Computed values

Crystal & Symmetry & Case & Functional & Result & experiment \\
\hline
LaRhSe (lanthanum rhodium selenide) & P2_13 & - & r2SCAN+rVV10 & enthalpy of formation -1.24 eV/atom & - \\
Ba2CoN (barium cobalt nitride) & I4/mcm & - & DFT (r2SCAN) & calculated band-gap energy 0.00 eV & - \\
Ti6V6N11 (titanium vanadium nitride) & C2/m & - & DFT (r2SCAN) & enthalpy of formation -1.57 eV/atom & - \\
Cu12VAs3S16 & R3c & - & DFT (r2SCAN) & D_calc 4.45 g/cm^3; E_hull (compound itself excluded from the hull) 22 meV atom⁻¹; cohesive energy Ec 3.74 eV/atom & - \\
chalcopyrite ZnSiN2 & - & - & DFT (r2SCAN) & D_calc 4.93 g/cm^3; E_hull (compound itself excluded from the hull) 7 meV atom⁻¹; cohesive energy Ec 4.89 eV/atom & - \\
ZnScN (zinc scandium nitride) & P6_3/mmc & - & DFT (r2SCAN) & calculated band-gap energy 0.00 eV & - \\
Co2Ni13 intermetallic & P-1 & - & DFT (r2SCAN) & maximum local moment m_max 2.00 μB; volume magnetization μ0M 0.97 T; Fermi-level spin polarization magnitude 72 %; magnetic energy difference ΔE = E_other − EFM (lowest-energy other order) 51 meV per magnetic atom & - \\
Li2AgO2 & Immm & bands: r2scan & DFT (r2SCAN) & bandwidth W of the frontier d manifold 1.13 eV; maximum hopping amplitude t_max of the frontier d bands 0.058 eV; spread of the on-site energies of the frontier d orbitals 0.00 eV & - \\
Fe3ScIr2O9 (iron scandium iridium oxide) & P6_3/mcm & - & hybrid DFT (HSE06) & calculated minimum direct band gap 1.78 eV & - \\
SrSiN2 & P2_1/c & - & the RPA on formation and cohesion (on r2SCAN's orbitals) & formation energy E_f at the RPA level -1.31 eV/atom; cohesive energy in the random-phase approximation 5.19 eV/atom & - \\
KCoO2 (potassium cobalt oxide) & I-42d & - & DFT (r2SCAN) & maximal altermagnetic spin-splitting energy 0.04 eV; E(lowest non-altermagnetic order) − E(lowest altermagnetic order) 72.2 meV per magnetic atom & - \\
YRhO3 (yttrium rhodium oxide) & Pnma & - & r2SCAN+rVV10 & enthalpy of formation -2.50 eV/atom & - \\
Rb2SrBeH6 (rubidium strontium beryllium hydride) & Pmc2_1 & - & DFT (r2SCAN) & calculated band-gap energy 2.81 eV & - \\
AlSi2C2N(21-30) & P6_3mc & - & DFT (r2SCAN) & surface energy γ 2.76 J/m2 & - \\
YSc2N3 (yttrium scandium nitride) & P-3m1 & (10-12) surface & DFT (r2SCAN) & IP 3.46 eV & - \\
CuGa3O5 (copper gallium oxide) & P2_1/m & - & DFT (r2SCAN) & D_calc 6.06 g/cm^3; E_hull (compound itself excluded from the hull) 11 meV atom⁻¹; cohesive energy Ec 4.78 eV/atom & - \\
marcasite FeTe2 & - & - & DFT (r2SCAN) & enthalpy of formation -0.07 eV/atom & formation enthalpy -17.3 kcal/mol, or -0.25 eV/atom (ε, 298 K) \\
ScMo2N3 (scandium molybdenum nitride) & Cm & - & DFT (r2SCAN) & enthalpy of formation -1.08 eV/atom & - \\
Tl3FeI5 (thallium iron iodide) & Pma2 & - & r2SCAN+U+rVV10 & K0 19 GPa & - \\
ZnSnN2 & Pmc21 & - & DFT (r2SCAN) & V/N 13.4 Å³ per atom & - \\
LiMo2AsS3 & Pm & - & r2SCAN+rVV10 & D_calc 4.66 g/cm^3; cohesive energy Ec 4.58 eV/atom & - \\
CuMnO3 (copper manganese oxide) & Imm2 & - & r2SCAN+U & V/N 9.3 Å³ per atom & - \\
Cu5InTe4 (copper indium telluride) & Cm & - & r2SCAN+rVV10 & V/N 23.4 Å³ per atom & - \\
CuMoO4 (copper molybdenum oxide) & I4_1md & - & r2SCAN+U & V/N 10.9 Å³ per atom & CuMoO4 (P-1): volume 11.13 Å³/atom (diffraction) \\